Simulation summary

Si5C4Ge in Cm, Ga substituting for Si (next to 3 C), 1 in 15
functional: DFT-PBE
lattice parameter a: 5.632 Å
unit-cell edge length b: 16.57 Å
c-axis length: 3.159 Å
⟨dNN⟩ (dopant site, 3-fold coordination): 2.025 Å
change in average atomic volume: 1.199 %

NbSSe in P3m1, sheet, 3 layers
functional: PBE+D3(BJ)
cleavage energy Ecl: 0.7 J/m²

Al2PSb in R3m, (11-20) surface, 14.4 Å film
functional: PET-OMAD-S+D3(BJ) (machine-learned potential)
surface energy: 0.9 J/m²

GeSiW in I4mm, tetragonal
functional: DFT-PBEsol
C33: 456.8 GPa
C44: 177.8 GPa

ordered Ta0.5Nb0.5C in R-3m, rhombohedral, P on the C site, 1/14 substitution
functional: SCAN
electronic density of states near the Fermi level (within about 0.4 eV): 0.331 states/eV per atom

Zr-Cu-In-Bi compound ZrCuInBi in P4/nmm, tetragonal, (100) facet, film thickness 6.3 Å
functional: DFT-PBE
workfunction: 4.0 eV

aluminum indium gallium arsenide (AlIn2Ga3As6) in Cm, monoclinic
functional: DFT-PBEsol
mean separation ⟨d⟩ between indium and its 4 closest neighbors: 2.600 Å
mean separation ⟨d⟩ between aluminum and its 4 closest neighbors: 2.446 Å

zirconium(IV) oxide in Ccce, orthorhombic, neutral Kr in an interstitial position, (110) biaxial strain ε = +2%, 24-atom cell, Zr-rich limit
functional: DFT-r2SCAN
remark: doubtful: it includes the strain energy of another functional's geometry
E_form: 9.1 eV

SrPbCl4, (11-20) film, about 8 Å thick ({110} on the underlying cubic axes), with Hg for the outermost Pb
functional: DFT-r2SCAN
E_vac − E_CBM: 3.9 eV

magnesium zinc oxide (Mg2ZnO3) in Immm, orthorhombic, (010) facet, film thickness 8.6 Å
functional: DFT-r2SCAN
E_vac − E_CBM: 2.0 eV

GaHg in P213, (001) surface, 11.4 Å film
functional: DFT-PBE
mean distance to the closest neighbouring atom: 2.775 Å
slab thickness d between the centres of the outermost atoms: 9.409 Å
minimum nearest-neighbour distance: 2.626 Å

scandium gallium oxide (ScGaO3) in R3c, rhombohedral
functional: DFT-PBE
formation energy per atom: -2.6 eV/atom

CHfSiTi(010) surface in Pmc21, orthorhombic, film thickness 4.8 Å
functional: DFT (LDA)
electronic density of states near the Fermi level (within about 0.2 eV): 0.847 states/eV per atom

ordered IrSi0.25Ge0.75 in R3, rhombohedral
functional: DFT-r2SCAN
electronic density of states near the Fermi level (within about 0.4 eV): 0.166 states/eV per atom

HSi3, nanosheet, F-terminated in place of the outermost H
functional: PBE0@PBE
ionization potential (IP): 7.2 eV

CdHgZr2P3Cl3 in Cm
functional: HSE06@PBE
calculated E_gap: 1.1 eV

Au-Ag compound Au6Ag in C2/m, monoclinic, (001) facet, film thickness 12.7 Å
functional: PET-OMAD-S (machine-learned potential)
surface energy: 1.2 J/m²

aluminium thiophosphate(100) surface in I-4, tetragonal, film thickness 11.1 Å
functional: DFT-PBEsol
E_vac − E_CBM: 4.6 eV

potassium germanium fluoride in P-3, trigonal
functional: HSE03
calculated maximum bandgap in the neighbourhood of the Fermi energy: 8.328 eV
calculated occupied-unoccupied gap: 8.328 eV

ordered W0.5Mo0.5N in P63/mmc, hexagonal
functional: DFT-PBE
lattice parameter a: 2.866 Å
c-axis length: 11.49 Å

AsIn3P2(11-20) surface in P3m1, trigonal, film thickness 4.2 Å
functional: DFT (LDA)
ionization potential (IP): 5.4 eV

Pt in Fm-3m, (111) surface, 4.6 Å film
functional: PET-OMAD-S (machine-learned potential)
surface energy: 1.7 J/m²
experimental value: Pt (Fm-3m): mean surface energy = 2.28 J/m² (at the melting point)

aluminum vanadium carbide (AlVC2) in R3m, rhombohedral, (11-20) facet, film thickness 6.5 Å
functional: DFT-PBE
ionization potential (IP): 4.4 eV

orthorhombic tridymite (silicon(IV) oxide) in C2221, orthorhombic, (110) facet, film thickness 4.4 Å
functional: DFT-r2SCAN
calculated smallest direct gap: 6.206 eV
experimental value: bulk SiO2 (P42/mnm): optical gap = 8.75 eV (single crystal, 290 K, optical absorption threshold)